First-principles data

Calculations on tetragonal perovskite PbTiO<sub>3</sub> with PBEsol (remark: doubtful) yield a lattice constant c of 4.263 Å. Measurements on it find a = 3.905, c = 4.156 Å (298 K, diffraction).

With PBE, we obtain for TiTaVC<sub>2</sub> (R3m) a density of states within about 0.2 eV of the Fermi level of 0.413 states/eV per atom.

Calculations on bcc Ta ((001) biaxial strain, ε = -0.75%) with r2SCAN yield a resistivity from phonons at 300 K (in the basal plane) of 13.94 μΩ cm, a resistivity from phonons at 300 K (along c) of 14.34 μΩ cm, an electron-phonon coupling constant λ of 1.016 and an electrons' mean free path at 300 K of 3.411 nm. Experimentally, unstrained Ta (Im-3m) has a resistivity of 13 μΩ cm (293 K), a resistivity of 13.5 μΩ cm (bulk) and an electron–phonon coupling constant of 0.69 (empirical, from tunnelling or Tc measurements).

Calculations on wurtzite MgSe (P63mc) with PET-OMAD-S (machine-learned potential) yield a mean lattice thermal conductivity at 300 K of 12.35 W/(m K), a lattice thermal conductivity across the c axis at 300 K of 11.71 W/(m K), a lattice thermal conductivity along the c axis at 300 K of 13.62 W/(m K) and a mean lattice thermal conductivity at 300 K with a single isotope of each element of 12.98 W/(m K).

With PBEsol, we obtain for CaAuBi (F-43m) a bulk modulus of 59 GPa.

Calculations on AlHfC<sub>2</sub> (P-6m2) with PET-OMat-S (machine-learned potential) (remark: without LO-TO splitting) yield a highest zone-center phonon of 665 cm-1.

Calculations on MgZnO<sub>2</sub> (P-6m2) (ε_[1-100] = +2%, uniaxial) with HSE06@PBE yield a calculated band gap of 2.97 eV. As measured, Mg0.5Zn0.5O (alloy) has a band gap of 4.5 eV (film, metastable solid solution).

Calculations on TiNbMo2 (Fm-3m) with PBEsol yield a resistivity at 300 K of 11.5 μΩ cm.

Calculations on Cs<sub>2</sub>SiF<sub>6</sub> (Fm-3m) with GLLB-SC yield an electron effective mass of 0.54 m_e.

Calculations on Be<sub>2</sub>C (Fm-3m) (under biaxial strain of +1.6% in the (001) plane, other dimensions fixed) with PBEsol yield a mean distance to the nearest neighbour of 1.886 Å, a shortest distance from C to its first shell of neighbours of 1.886 Å and a longest distance from C to its first shell of neighbours of 1.886 Å.

Calculations on cubic BaF2 (Fm-3m) (+3% uniaxial strain along [110]) with PBE yield an electron effective mass of 0.48 m_e.

Calculations on α-Ti (10 GPa) with PBE yield a lowest optical phonon at the zone centre (negative if imaginary) of 125.2 cm⁻¹.